Calculated properties

C5H5ClIP (P21/m) / rVV10 / formation energy -0.1 eV per atom
intermetallic ZrNiGa (No. 189) / WC / density of states within about 0.2 eV of the Fermi level 0.412 states/eV per atom
SrCaPb (Pnma), +1.2% shear strain between [010] and [001] / PBEsol / energy relative to the unstrained cell 0.368 meV/atom / shear stress 0.282 GPa
SrCaIrPtSn4 (No. 38), ε_biax = +0.5% in the (001) plane / PBEsol / theoretical band gap 0.0 eV
titanium gallium nitride Ti3GaN2 (No. 194), P = 7.5 GPa / PBEsol / volume 11 Å³ per atom
intermetallic Mg4PdPt2 (No. 166) / HSE06 / theoretical band gap 0.0 eV
copper indium telluride CuInTe2 (No. 31) / HSE06 / theoretical smallest direct gap 0.418 eV [measured: CuInTe2 (I-42d): band gap = 1.06 eV]
intermetallic Ta5Mn4Ir (No. 123), uniaxial [110] strain of +2.4% / r²SCAN / energy relative to the unstrained cell 5.122 meV/atom / uniaxial stress, positive in tension 4.726 GPa
intermetallic Ni6CuAu (No. 10) / N12 / net magnetic moment 0.3 μB per atom
calcium gallium arsenide Ca5Ga2As4 (No. 64) / MS0 (remark: doubtful: it includes the strain energy of another functional's geometry) / formation energy -0.8 eV per atom
SrMgSSe (R3m) / r²SCAN / volume 24 Å³ per atom
C50H60N4S2 (No. 2), P = 4 GPa / PET-OMat-S+D3(BJ) (machine-learned potential) (remark: without LO-TO splitting) / highest zone-center phonon frequency 3188 cm⁻¹
indium aluminum gallium selenide In2AlGaSe4 (No. 1), ε_biax = +0.8% in the (010) plane / HSE06 / theoretical smallest direct gap 1.353 eV
intermetallic RhIn3 (No. 136), ε_biax = +2.25% in the (110) plane / r²SCAN / volume 23 Å³ per atom
Sb2SSeTe (C2/m), -1% biaxial strain in the (100) plane / vdW-DF2 / volume 32 Å³ per atom
YWO4 (I41/a), at 6 GPa / PBEsol / theoretical band gap 0.0 eV
strontium silver sulfide SrAg2S2 (No. 164) / PET-OMAD-S (machine-learned potential) / shear modulus (Hill average) 24.60 GPa / Young's modulus (Hill average) 65.32 GPa / elastic constant C11 103.7 GPa / elastic constant C12 48.57 GPa / elastic constant C13 43.28 GPa / elastic constant C33 93.00 GPa
intermetallic YPb2 (No. 63) / BEEF-vdW / formation energy -0.3 eV per atom [measured: YPb2 (phase not stated): formation enthalpy = -111.7 kJ/mol, or -0.3859 eV/atom (direct isoperibol calorimetry)]
SbF3 (No. 225) / HSE06 / theoretical smallest direct gap 5.039 eV
intermetallic CoNi7 (No. 225), ε_biax = -1% in the (001) plane / PBEsol / volume 10 Å³ per atom
C16H4Cl4N4 (No. 2) / r²SCAN+D3(BJ) / volume 13 Å³ per atom [measured: volume = 12.89 Å³/atom (296 K, diffraction)]
Mn3FePd4 (P2/m), +0.5% biaxial strain in the (001) plane / PBEsol / longest distance from Pd to its first shell of neighbours 2.921 Å / strain normal to the (001) plane -0.366 %
Hg3Zn2S5 (Cm), on the lattice of Hg3Zn2Se5 / HSE06 / mean distance to the nearest neighbour 2.517 Å / mean distance from the S site to its 4 nearest neighbours 2.594 Å
vanadium zirconium carbide VZr5C6 (No. 12) / PET-MAD-S 1.6 (machine-learned potential) / shear modulus (Hill average) 158.2 GPa / Young's modulus (Hill average) 383.5 GPa / Poisson's ratio (Hill average) 0.212 / longitudinal speed of sound in a polycrystal 8.187 km/s / transverse speed of sound in a polycrystal 4.947 km/s / elastic Debye temperature 703.5 K